Computed values

crystal & symmetry & case & method & bulk elastic modulus [GPa] & lab value \\
\hline
zinc-blende ZnS & F-43m & - & PET-OMAD-S (machine-learned potential) & 76 & bulk modulus = 77.1 GPa \\
ZrRuPtSi2 & I-4m2 & - & PET-OMat-S (machine-learned potential) & 186 & - \\
hexagonal HfB$_{2}$ & - & - & PBEsol & 266 & bulk modulus = 222 GPa \\
cubic K$_{2}$SiF$_{6}$ & - & - & PBEsol & 23 & - \\
tetragonal HfZrB$_{2}$ & No. 123 & - & MACE-MPA-0 (machine-learned potential) & 157 & - \\
orthorhombic NbTaMo$_{2}$ & No. 65 & - & PET-OMat-S (machine-learned potential) & 215 & - \\
B1 AlN & - & - & PET-OMAD-S (machine-learned potential) & 252 & bulk modulus = 221 GPa (rock-salt, high-pressure phase, zero-pressure value, energy-dispersive XRD) \\
cubic ZnO & No. 216 & +2% (001) biaxial strain & PBEsol & 141 & unstrained ZnO (P63mc): bulk modulus = 139.9 GPa (ultrasonics) \\
trigonal Ir$_{2}$RhAg & No. 156 & - & PBEsol & 264 & - \\
rhombohedral WVN & No. 160 & - & SevenNet-l3i5 (machine-learned potential) & 260 & - \\
Al3P2As & P3m1 & - & PBEsol & 82 & - \\
cubic Ir$_{2}$Sb & No. 225 & - & PBEsol & 220 & - \\
cubic Au & No. 225 & under 4.5 GPa & PBEsol & 202 & Au (Fm-3m) at ambient pressure: bulk modulus = 165 GPa (typical value) \\
RuW2MoC4 & Pmm2 & - & SevenNet-0 (machine-learned potential) & 263 & - \\
hexagonal Ir$_{3}$Cu & No. 187 & - & r2SCAN & 306 & - \\
alpha-Sn & Fd-3m & -1% biaxial strain in the (001) plane & PBEsol & 44 & unstrained Sn (diamond cubic (alpha), Fd-3m): bulk modulus = 43 GPa \\
NbAlC2 & P3m1 & - & PET-OMat-S (machine-learned potential) & 195 & - \\
hexagonal MoTiN$_{2}$ & No. 187 & - & PBEsol & 330 & - \\
hexagonal Ta$_{2}$NbCN$_{2}$ & No. 187 & - & PBEsol & 334 & - \\
ZrSiC2 & P3m1 & - & PBEsol & 165 & - \\
rock-salt TaC & Fm-3m & at 6 GPa & PET-OMAD-S (machine-learned potential) & 331 & TaC (rock salt, Fm-3m) at ambient pressure: bulk modulus = 283 GPa (single crystal, from measured single-crystal elastic constants) \\
antiperovskite Ca$_{3}$NBi & No. 221 & - & PBEsol & 59 & - \\
TiRh3 & Pm-3m & - & PBEsol & 261 & - \\
RuAgCu2 & P3m1 & - & SevenNet-0 (machine-learned potential) & 118 & - \\